{"formula": "alpha-silver gallium oxide", "sg": "R-3m, No. 166", "case": "-1% uniaxial strain along [0001]", "xc": "GGA-PBEsol", "calculated Eg^dir [eV]": 1.958, "experiment": "unstrained AgGaO2 (Pna21): band gap 2.2 eV (powder)"}
{"formula": "GeHfO7SiSn", "sg": "P1, No. 1", "case": "-3.6% uniaxial strain along [001]", "xc": "GGA-PBEsol", "static εr": 20.2}
{"formula": "Ga2Zr", "sg": "P6/mmm, No. 191", "xc": "CHGNet 0.3.0 (machine-learned potential)", "remark": "doubtful: it relaxed to a cell whose proportions differ from the given one's by over 8%; without LO-TO splitting", "highest Γ-point phonon frequency [cm-1]": 171}
{"formula": "AlNbO4 (aluminium niobate)", "sg": "P21/c, No. 14", "case": "on the lattice of ScNbO4", "xc": "HSE", "calculated Eg^dir [eV]": 3.087}
{"formula": "In2O6SiZn", "sg": "R3, No. 146", "xc": "GGA-PBEsol", "B0 [GPa]": 138}
{"formula": "AuBa2O4Tl", "sg": "P4/mmm, No. 123", "xc": "LAK", "electronic DOS in a window of about ±0.2 eV centered on the Fermi energy [states/eV per atom]": 0.026}
{"formula": "Cu2NbRu", "sg": "P4/mmm, No. 123", "xc": "HISS+SOC", "calculated electronic band gap [eV]": 0.00}
{"formula": "Ti3C2Ga", "sg": "P63/mmc", "xc": "r²SCAN+rVV10", "atomic volume [Å³/atom]": 12.4}
{"formula": "Cu5Mg", "sg": "R32, No. 155", "xc": "GGA-PBEsol", "electronic DOS in a window of about ±0.2 eV centered on the Fermi energy [states/eV per atom]": 0.301, "direction-averaged Drude plasma frequency [eV]": 7.347, "intraband plasma frequency ωp (E ∥ ab) [eV]": 7.160, "Drude plasma energy ħω_p along the c axis [eV]": 7.707, "directionally averaged resistivity–mean free path product [10⁻¹⁶ Ω m²]": 8.683, "ρλ figure of merit for basal-plane transport [10⁻¹⁶ Ω m²]": 9.054}
{"formula": "AuBr5Li4", "sg": "R3m, No. 160", "xc": "r²SCAN", "mh* (harmonic average over directions) [mₑ]": 1.454}
{"formula": "CrNb5", "sg": "Cmmm, No. 65", "xc": "GGA-PBEsol", "atomic volume [Å³/atom]": 16.5}
{"formula": "Al2OTi6", "sg": "Fm-3m, No. 225", "xc": "MACE-MPA-0 (machine-learned potential)", "formation energy per atom [eV per atom]": -0.84}
{"formula": "tetragonal SiS2", "sg": "I-42d", "case": "+1% uniaxial strain along [100], other dimensions held", "xc": "GGA-PBEsol", "remark": "without LO-TO splitting", "highest Γ-point phonon frequency [cm-1]": 540, "experiment": "unstrained SiS2 (bulk chain structure of edge-sharing tetrahedra, Ibam): highest zone-centre phonon 630 cm⁻¹ (Raman)"}
{"formula": "GeN8Si3Zn4", "sg": "P1, No. 1", "xc": "PBE0", "calculated Eg^dir [eV]": 5.362}
{"formula": "AsBaHHg", "sg": "P4/nmm, No. 129", "xc": "r²SCAN", "remark": "without LO-TO splitting", "highest Γ-point phonon frequency [cm-1]": 772}
{"formula": "LiLu2O6Ru", "sg": "P21/c, No. 14", "case": "-2.4% uniaxial strain along [010], other dimensions held", "xc": "GGA-PBEsol", "remark": "without LO-TO splitting", "highest Γ-point phonon frequency [cm-1]": 690}
{"formula": "CuRh", "sg": "I41/amd, No. 141", "xc": "MS1", "remark": "doubtful: it includes the strain energy of another functional's geometry", "formation energy per atom [eV per atom]": 0.08}
{"formula": "N3Ti2Y", "sg": "I4/mmm, No. 139", "case": "at 1.5 GPa", "xc": "rMS-RPBEl", "electronic DOS in a window of about ±0.2 eV centered on the Fermi energy [states/eV per atom]": 0.398}
{"formula": "As2CaPd2", "sg": "I4/mmm, No. 139", "xc": "WC", "electronic DOS in a window of about ±0.2 eV centered on the Fermi energy [states/eV per atom]": 0.380}
{"formula": "Mg2Pb5Se2Te5", "sg": "R3m", "xc": "HSE", "calculated Eg^dir [eV]": 0.908}
{"formula": "F6GaLa", "sg": "Fm-3m, No. 225", "xc": "GGA-PBEsol", "electron band mass [mₑ]": 0.81}
{"formula": "CSe2 (carbon diselenide)", "sg": "Cmce, No. 64", "case": "at 4.5 GPa", "xc": "PET-OMAD-S+D3(BJ) (machine-learned potential)", "remark": "doubtful: it relaxed to a cell whose proportions differ from the given one's by over 8%; without LO-TO splitting", "highest Γ-point phonon frequency [cm-1]": 1259}
{"formula": "Ga2LaSi2", "sg": "P-3m1, No. 164", "xc": "AM05", "calculated electronic band gap [eV]": 0.00}
{"formula": "LaNiRuSi2", "sg": "I-4m2, No. 119", "xc": "HSE", "electronic DOS in a window of about ±0.2 eV centered on the Fermi energy [states/eV per atom]": 0.292, "Voigt–Reuss–Hill shear modulus [GPa]": 90.78, "modulus of elasticity (Hill average) [GPa]": 221.2, "single-crystal elastic constant C11 [GPa]": 266.3, "single-crystal elastic constant C12 [GPa]": 98.85, "single-crystal elastic constant C13 [GPa]": 86.35}
{"formula": "Cu6NbTi", "sg": "P4/mmm, No. 123", "xc": "HSE", "single-crystal elastic constant C33 [GPa]": 176.8, "single-crystal elastic constant C44 [GPa]": 85.12, "νH": 0.364, "polycrystalline P-wave velocity [km/s]": 5.065, "transverse sound velocity vt of the polycrystalline aggregate [km/s]": 2.340, "Debye temperature derived from elastic moduli [K]": 332.8}
{"formula": "P3Rh4Y", "sg": "P4/mmm, No. 123", "xc": "r²SCAN+SOC", "formation energy per atom [eV per atom]": -1.06}
{"formula": "TiRe3S5Te3", "sg": "P3m1", "xc": "r²SCAN+D3(BJ)", "theoretical density [g/cm^3]": 7.733, "average nearest-neighbour interatomic distance [Å]": 2.472, "cell length a [Å]": 3.350, "length of lattice vector c [Å]": 25.40, "mean distance between the rhenium site and the 6 closest atoms [Å]": 2.502}
{"formula": "Au3Nb2", "sg": "Fmmm, No. 69", "xc": "HISS", "calculated electronic band gap [eV]": 0.00}
{"formula": "LiRhTe2", "sg": "R-3m", "xc": "r²SCAN", "remark": "without LO-TO splitting", "highest Γ-point phonon frequency [cm-1]": 196}
{"formula": "SnSiGe2", "sg": "P3m1", "case": "+3% uniaxial strain along [1-100]", "xc": "GFN1-xTB (tight binding)", "lowest optical-branch frequency at the BZ center (negative for an imaginary mode) [cm-1]": 25.91}
{"formula": "B1 sodium bromide", "xc": "r²SCAN", "atomic volume [Å³/atom]": 26.1, "experiment": "volume 26.65 Å³/atom (305 K, diffraction)"}
{"formula": "Ba2MgCu", "sg": "R3m", "case": "on the lattice of Ba2MgPd", "xc": "r²SCAN", "electronic DOS in a window of about ±0.2 eV centered on the Fermi energy [states/eV per atom]": 0.865, "Fermi velocity averaged over the Fermi surface [10⁵ m/s]": 3.655, "direction-averaged Drude plasma frequency [eV]": 3.184, "intraband plasma frequency ωp (E ∥ ab) [eV]": 3.354, "Drude plasma energy ħω_p along the c axis [eV]": 2.812, "directionally averaged resistivity–mean free path product [10⁻¹⁶ Ω m²]": 22.12}